First-principles data

Experiment gives unstrained NaF (Fm-3m) a volume of 12.44 Å³/atom (303 K, diffraction).
Q: What does PET-OMat-S+D3(BJ) (machine-learned potential) give for rock-salt NaF (space group Fm-3m) (-1.5% biaxial strain in the (111) plane)?
A: The average volume per atom is 12.1 Å³/atom.

Q: What does PET-OMat-S (machine-learned potential) give for HfMoGe4 (space group C2/m)?
A: The average volume per atom is 16.7 Å³/atom.

Q: What does HSE03 give for BaSnZnSb2 (space group Cmc21)?
A: The average volume per atom is 31.7 Å³/atom.

Task: estimate the PET-OMat-S (machine-learned potential) result for Mn2IrGe (space group P4/mmm).
Answer: average volume per atom 13.4 Å³/atom

Q: What does r2SCAN give for SnHg₄S₂Te₃ (space group Cm)?
A: The average volume per atom is 28.9 Å³/atom.

Task: estimate the r2SCAN result for SnGeSi (space group P3̄m1) ((0001) plane strained biaxially by +3%).
Answer: average volume per atom 26.9 Å³/atom

Experimentally, unstrained Fe (Im-3m) has a volume of 11.84 Å³/atom (diffraction).
Task: estimate the r2SCAN+rVV10 result for hcp Fe ((112̄0) plane strained biaxially by +0.75%).
Answer: average volume per atom 9.9 Å³/atom

As measured, CsGaTe2 (C2/c) has a volume of 38.40 Å³/atom (diffraction).
Q: What does vdW-DF3-opt2 give for CsGaTe₂ (space group P1̄)?
A: The average volume per atom is 39.7 Å³/atom.

Q: What does r2SCAN give for RbCuCl₂ (space group P4/nmm)?
A: The average volume per atom is 25.4 Å³/atom.

Task: estimate the r2SCAN result for Ru₃NbN₄ (space group Pm3̄m) (remark: doubtful).
Answer: average volume per atom 10.1 Å³/atom

Q: What does PBEsol give for YCd₂PO₆ (space group R3̄)?
A: The average volume per atom is 11.1 Å³/atom.

In experiments on LaAg2Si2 (I4/mmm), the volume is 19.63 Å³/atom (diffraction).
Q: What does PBEsol+U give for LaAg₂Si₂ (space group I4/mmm)?
A: The average volume per atom is 19.1 Å³/atom.

Task: estimate the HISS result for Cd2ZrN2 (space group P-3m1).
Answer: average volume per atom 14.6 Å³/atom

Task: estimate the r2SCAN result for Y4InZn (space group P4/mmm).
Answer: average volume per atom 27.8 Å³/atom

Q: What does optB88-vdW give for Nb₂CSb MAX phase?
A: The average volume per atom is 16.3 Å³/atom.

Q: What does MACE-MPA-0+D3(BJ) (machine-learned potential) give for In5P3SO2 (space group Pmm2)?
A: The average volume per atom is 24.3 Å³/atom.